Rh<sub>2</sub>O<sub>3</sub> (R-3c, rhombohedral) by revPBE → theoretical E<sub>g</sub>^dir 0.810 eV; vs measured: Rh2O3 (III, Pbca): band gap 1.2 eV
MoWS<sub>2</sub>Se<sub>2</sub> (Cm, monoclinic), ultrathin sheet, 3 monolayers by r²SCAN+D3(BJ) → theoretical E<sub>g</sub>^dir 1.517 eV; vs measured: MoWS2Se2 (alloy, P63/mmc): optical gap 1.74 eV (nanostructure, UV-Vis absorbance)
ZrHf<sub>2</sub>S<sub>2</sub>Se<sub>4</sub> (Cm, monoclinic) by HSE06@PBE → theoretical E<sub>g</sub>^dir 1.529 eV
zinc-blende MgSe (F-43m, cubic), (110) slab, 6.3 Å thick layer by DFT-PBEsol → theoretical E<sub>g</sub>^dir 2.726 eV; vs measured: bulk MgSe (zinc blende, F-43m): band gap 4.05 eV (300 K)
GaLiS<sub>2</sub>, (11-20)-oriented slab, slab thickness of about 8 Å, indexed in the ordered cell, S atoms nearest the surface replaced with Se by DFT-PBEsol → theoretical E<sub>g</sub>^dir 1.935 eV
AlOCl (Pmmn), sheet, 1 layer by HSE06@PBE → theoretical E<sub>g</sub>^dir 7.671 eV
corundum-type In<sub>2</sub>O<sub>3</sub> (R-3c, rhombohedral), (0001) slab, 14.6 Å thick layer by DFT-r2SCAN → theoretical E<sub>g</sub>^dir 1.782 eV; vs measured: bulk In2O3 (bixbyite, Ia-3): band gap 2.93 eV
VYO<sub>4</sub> (I4<sub>1</sub>/amd, tetragonal) by DFT-HSE06 → theoretical E<sub>g</sub>^dir 4.503 eV; vs measured: band gap 3.78 eV (optical absorption)
Na<sub>4</sub>SSe (P4/mmm, tetragonal) by HSE06@PBE → theoretical E<sub>g</sub>^dir 3.158 eV
wurtzite AlN (P63mc), (10-10) surface, 10.8 Å film by vdW-DF-cx → theoretical E<sub>g</sub>^dir 2.786 eV; vs measured: bulk AlN (wurtzite, P63mc): band gap 6.0 eV (300 K)
GeO<sub>2</sub> (P4<sub>3</sub>2<sub>1</sub>2, tetragonal), (001) slab, 9.1 Å thick layer by HSE06@PBE → theoretical E<sub>g</sub>^dir 3.685 eV; vs measured: bulk GeO2 (rutile, P42/mnm): band gap 4.68 eV
InRbTe<sub>2</sub>, (101)-oriented slab, approximately 8 Å thick, with Cs on the outermost Rb sites by HSEsol → theoretical E<sub>g</sub>^dir 2.253 eV
Ga2TeSe (R3m), sheet, 1 layer by HSE06@PBE → theoretical E<sub>g</sub>^dir 1.996 eV; vs measured: GaTe0.5Se0.5 (alloy, monoclinic, C2/m): band gap 1.8 eV (nanostructure, photoluminescence)
tetragonal ZrO<sub>2</sub> by revPBE → theoretical E<sub>g</sub>^dir 4.029 eV; vs measured: ZrO2 (tetragonal, P42/nmc): smallest direct gap 5.87 eV (film, nanostructure, 5 nm layers in Al2O3 nanolaminate, Al2O3 absorption subtracted, optical transmission and reflection)
CuTlSe2 (I-42d), (110) surface, 4.1 Å film by DFT-HSE06 → theoretical E<sub>g</sub>^dir 0.923 eV
TiO2(B) (C2/m), (001) surface, 6.3 Å film by LAK → theoretical E<sub>g</sub>^dir 3.339 eV; vs measured: bulk TiO2 (anatase, I41/amd): smallest direct gap 3.5 eV
NbNaO<sub>3</sub> (R3c, rhombohedral), (11-20) slab, 11.0 Å thick layer by HSE06@PBE → theoretical E<sub>g</sub>^dir 4.418 eV; vs measured: bulk NbNaO3 (Pbcm): smallest direct gap 4.45 eV (295 K, spectroscopic ellipsometry)
InAlO<sub>3</sub> (R3c, rhombohedral), (11-20) slab, 10.4 Å thick layer by HSE06@PBE → theoretical E<sub>g</sub>^dir 3.209 eV
PtSnS<sub>2</sub>Se<sub>2</sub> (Pm, monoclinic), ultrathin sheet, 1-layer by DFT (LDA) → theoretical E<sub>g</sub>^dir 1.362 eV
ZnHgS<sub>2</sub> (P3m1, trigonal), (11-20) slab, 5.9 Å thick layer by HSE06@PBE → theoretical E<sub>g</sub>^dir 2.791 eV
GeSiO<sub>4</sub> (C222<sub>1</sub>, orthorhombic), (110) slab, 5.1 Å thick layer by HSE06@PBE → theoretical E<sub>g</sub>^dir 6.176 eV
chalcopyrite CdGeAs<sub>2</sub>, (110) slab, 4.2 Å thick layer by PBEsol+D3(BJ) → theoretical E<sub>g</sub>^dir 0.949 eV; vs measured: bulk CdGeAs2 (I-42d): band gap 0.53 eV
C (Fd-3m, cubic), (111) slab, 16.5-Å-thick slab passivated with hydrogen by DFT-PBE → theoretical E<sub>g</sub>^dir 2.633 eV; vs measured: bulk C (diamond, Fd-3m): smallest direct gap 7.4 eV (300 K)
R-Nb2O5 (C2/m) by HSE06@PBE → theoretical E<sub>g</sub>^dir 4.895 eV; vs measured: Nb2O5 (orthorhombic T-phase, Pbam): band gap 3.42 eV (powder, UV-vis spectroscopy)
t-Te, (0001) slab, 6.0 Å thick layer by DFT-PBEsol → theoretical E<sub>g</sub>^dir 0.952 eV; vs measured: bulk Te (P3121): band gap 0.34 eV (300 K)
zinc-blende GaAs (F-43m), (110) surface, 6.1 Å film by DFT-r2SCAN → theoretical E<sub>g</sub>^dir 1.150 eV; vs measured: bulk GaAs (sphalerite, F-43m): band gap 1.42 eV (298 K)
HfZrO4 (I41/a), (110) surface, 5.4 Å film by PBE0@PBE → theoretical E<sub>g</sub>^dir 5.495 eV
Ga<sub>3</sub>AlN<sub>4</sub> (Cm, monoclinic), (010) slab, 4.8 Å thick layer by HSE06@PBE → theoretical E<sub>g</sub>^dir 2.541 eV; vs measured: Ga3AlN4 (alloy, P63mc): band gap 3.95 eV (film, 106 nm, 300 K, spectroscopic ellipsometry)
Al<sub>2</sub>GeSiO<sub>7</sub> (Cm, monoclinic), (010) slab, 7.8 Å thick layer by HSE06@PBE → theoretical E<sub>g</sub>^dir 4.818 eV
hexagonal LaCl<sub>3</sub>, (0001) slab, 6.5 Å thick layer by DFT-HSE06 → theoretical E<sub>g</sub>^dir 5.540 eV; vs measured: bulk LaCl3 (P63/m): band gap 7.0 eV
Li4C2PN3 (Amm2), (110) surface, 4.0 Å film by HSE06@PBE → theoretical E<sub>g</sub>^dir 4.087 eV
cubic SrF<sub>2</sub>, (111) slab, 16.6 Å thick layer by DFT-PBEsol → theoretical E<sub>g</sub>^dir 6.602 eV